Simulation summary

Crystal	Space group	System	Method	Result	observed
EuOBr	P4/nmm	+2.4% uniaxial strain along [001]	rev-vdW-DF2+SOC	average DOS within approximately ±0.2 eV of the Fermi level 1.755 states/eV per atom; maximum local spin moment 6.033 μB; max. abs. orbital moment on a single atom 1.114 μB	-
Sr2Zn3Al	P-6m2, hexagonal	+1% biaxial strain in the (11-20) plane	WC	average DOS within approximately ±0.2 eV of the Fermi level 0.644 states/eV per atom	-
Sc5In4Ge	P4/mmm, tetragonal	-1.5% biaxial strain in the (110) plane	PBEsol	average DOS within approximately ±0.2 eV of the Fermi level 1.058 states/eV per atom; E_strain 3.963 meV/atom; mean in-plane stress σ∥ (positive = tensile) -2.145 GPa	-
Ga5N4Sb	R3m, rhombohedral	-	SOGGA11	average DOS within approximately ±0.2 eV of the Fermi level 0.108 states/eV per atom	-
MgTaCoAu	P4mm, tetragonal	-	PBEsol	average DOS within approximately ±0.2 eV of the Fermi level 0.777 states/eV per atom; average band velocity magnitude at EF 3.343 10⁵ m/s	-
WFe3Si2	P4/mmm	at 6 GPa	r2SCAN	average DOS within approximately ±0.2 eV of the Fermi level 0.390 states/eV per atom	-
CdSr2RhO5	Immm	-0.75% biaxial strain in the (001) plane	r2SCAN	average DOS within approximately ±0.2 eV of the Fermi level 0.252 states/eV per atom; E_strain 1.450 meV/atom; mean in-plane stress σ∥ (positive = tensile) -1.977 GPa	-
Ti5Pb	Cmmm, orthorhombic	-	SOGGA11	average DOS within approximately ±0.2 eV of the Fermi level 1.325 states/eV per atom	-
Mn4GeC2As	P-6m2, hexagonal	-	r2SCAN	average DOS within approximately ±0.2 eV of the Fermi level 0.489 states/eV per atom; spin polarization near the Fermi level 1.00 %; maximum local spin moment 2.355 μB	-
Mn3Ge	Pm-3m, cubic	-3% uniaxial strain along [001]	PBEsol	average DOS within approximately ±0.2 eV of the Fermi level 1.100 states/eV per atom; average band velocity magnitude at EF 1.931 10⁵ m/s; spin polarization near the Fermi level 56.97 %; maximum local spin moment 1.682 μB; magnetocrystalline anisotropy K per atom (K > 0 for an easy axis) 0.071 meV/atom; magnetocrystalline anisotropy constant K (K > 0 for an easy axis) 0.983 MJ/m³	Mn3Ge (P63/mmc): ordered moment = 2.5 μB (for Mn, roughly, at 100 K, by neutron diffraction, on a powder); unstrained Mn3Ge (D0_22, I4/mmm): magnetic anisotropy constant = 0.91 MJ/m³ (298 K)
Ce2CN2O2	P-3m1, trigonal	on the lattice of Yb2CN2O2	PBEsol+SOC	average DOS within approximately ±0.2 eV of the Fermi level 1.442 states/eV per atom; maximum local spin moment 0.783 μB; max. abs. orbital moment on a single atom 0.600 μB	-
NbPtS2Se2	Cm, monoclinic	-	optB88-vdW	average DOS within approximately ±0.2 eV of the Fermi level 0.587 states/eV per atom	-
Hf6InBi	Pm-3, cubic	-	r2SCAN	average DOS within approximately ±0.2 eV of the Fermi level 1.111 states/eV per atom	-
Ta3Ti2W3	Immm	-1.6% uniaxial strain along [001]	vdW-DF-cx	average DOS within approximately ±0.2 eV of the Fermi level 1.104 states/eV per atom	-
Ir3GaGe2	P6/mmm, hexagonal	-	PBEsol	average DOS within approximately ±0.2 eV of the Fermi level 0.463 states/eV per atom; shear modulus (VRH average) 83.79 GPa; E_Hill 220.6 GPa; c11 313.5 GPa; c12 151.5 GPa; c13 133.5 GPa	-
LaTa2Ge2	I4/mmm, tetragonal	+1.5% biaxial strain in the (100) plane, other dimensions held	r2SCAN	average DOS within approximately ±0.2 eV of the Fermi level 0.304 states/eV per atom; E_strain 7.291 meV/atom; mean in-plane stress σ∥ (positive = tensile) 3.715 GPa	-